DFT results

We ran HSE06@PBE on NaBiZr2O6 (P4/mmm) and found that its calculated smallest direct gap is 3.931 eV. When V2O5 (No. 59) (with the lattice vectors of Ta2O5) is calculated with HSE06+D3(BJ), the calculated smallest direct gap is 2.471 eV. Experimentally, unstrained V2O5 (Pmmn) has a smallest direct gap of 2.3 eV (powder, diffuse reflectance). We ran HSE on KLaTi2O6 (No. 123) and found that its calculated smallest direct gap is 3.552 eV. We ran r²SCAN on MgZnO2 (No. 164) (under uniaxial strain of +1.2% in the [11-20] direction) and found that its calculated smallest direct gap is 2.572 eV. When MgZnO2 (alloy, P63mc) is measured, the band gap is 4.5 eV (film). When AlGaN2 (No. 156) is calculated with GGA-PBEsol, the calculated smallest direct gap is 2.643 eV. When cubic BaZrO3 (Pm-3m) (+2.4% uniaxial strain along [001]) is calculated with LDA, the calculated smallest direct gap is 3.202 eV. When unstrained BaZrO3 (cubic perovskite, Pm-3m) is measured, the smallest direct gap is 4.89 eV (UV-visible transmittance). When ScInO3 (No. 155) ((0001) plane strained biaxially by -4.5%, remaining dimensions unchanged) is calculated with PBEsol0, the calculated smallest direct gap is 5.963 eV. When Na2Te (Fm-3m) (+2.4% uniaxial strain along [111]) is calculated with HSE06@PBE, the calculated smallest direct gap is 2.647 eV. We ran GW (G0W0@PBE) on BeZnS2 (No. 156) (biaxial ε_∥ = +1.5%, (0001) plane) and found that its calculated smallest direct gap is 4.409 eV. When Al2SiO5 (Cmcm) is calculated with GGA-PBEsol, the calculated smallest direct gap is 5.591 eV. Experimentally, Al2SiO5 (Pnma) has a band gap of 9.1 eV (single crystal, XPS valence edge plus core-level electron energy loss onset). When CaSnO3 (No. 221) (with the lattice vectors of PbSnO3) is calculated with MS2, the calculated smallest direct gap is 2.756 eV. When SrTiO2 (No. 160) (with the lattice vectors of SrZrO2) is calculated with r²SCAN (remark: doubtful: the gap is so narrow that the bands may be crossed or inverted), the calculated smallest direct gap is 0.310 eV.